Simulation summary

1. cubic potassium hexabromotellurate, uniaxial strain ∥ [001]: -3%, transverse dimensions constant: MGGAC calculated energy band gap 2.39 eV; vs measured: unstrained K2TeBr6 (P21/c): optical gap 2.17 eV (optical)
2. MgBeO₂ in I4̄2d, no. 122: r2SCAN calculated energy band gap 5.55 eV
3. ordered SnS₁.₅Se₀.₅ in C2/m, no. 12: HSE06+D3 calculated energy band gap 1.76 eV
4. RuTa₂Si₂ in P4/mbm, no. 127: r2SCAN calculated energy band gap 0.00 eV
5. V2Sn2S7Se in P3m1, on the lattice of Nb2Sn2S7Se: TM calculated energy band gap 0.00 eV
6. ordered Si₀.₂Ge₀.₈ in R3̄m, no. 166: r2SCAN+rVV10 calculated energy band gap 0.55 eV; vs measured: Si0.2Ge0.8 (alloy, Fd-3m): band gap 0.86 eV (single crystal)
7. YSc6InN8 in C2/m: r2SCAN calculated energy band gap 0.80 eV
8. Sn₂Pd₂Nd in I4/mmm, no. 139: PBEsol+SOC calculated energy band gap 0.00 eV